First-principles data

| crystal | symmetry | case | lab value | functional | remark | result |
|---|---|---|---|---|---|---|
| weberite Na$_{2}$NiCrF$_{7}$ | - | -1.5% biaxial strain in the (001) plane | unstrained Na2NiCrF7 (Imma): volume 12.37 Å³/atom (diffraction) | GGA-PBEsol | - | V/N 12.0 Å3/atom |
| Ba2Mg2As2O | I4/mmm | - | - | MS-PBEl | doubtful: it includes the strain energy of another functional's geometry | E$_{form}$ -1.46 eV/atom |
| Ca2CoO3 | C2/m | - | - | GGA-PBEsol | not the ground state | E$_{form}$ -2.16 eV/atom |
| Rh$_{2}$AgGe | Fm$\bar{3}$m | - | - | PBEsol+SOC | - | DOS near E$_{F}$ (about ±0.2 eV) 0.420 states/eV per atom; average Fermi velocity 4.781 10⁵ m/s; G$_{H}$ 26.67 GPa; aggregate Young's modulus Y (VRH) 76.75 GPa; elastic stiffness constant C$_{11}$ 261.6 GPa; elastic stiffness constant C$_{12}$ 183.1 GPa |
| BeCuSn$_{2}$As$_{4}$ | I$\bar{4}$ | - | - | r²SCAN | - | DOS near E$_{F}$ (about ±0.2 eV) 0.372 states/eV per atom |
| LiScO$_{2}$ | R$\bar{3}$m | - | - | GW (G₀W₀@PBE) | - | theoretical minimum direct energy gap 5.355 eV |
| TiW3CN3 | P3m1 | - | - | r²SCAN | - | crystal density 13.35 g/cm^3; nearest-neighbor distance averaged over all atoms 2.141 Å; lattice constant a 2.927 Å; cell parameter along the c axis 10.95 Å; mean bond length between the W site and its 6 nearest neighbours 2.194 Å |
| Ba$_{3}$RuSb$_{2}$O$_{6}$ | P$\bar{3}$m1 | - | - | PBEsol+DMFT | - | theoretical band gap 0.00 eV |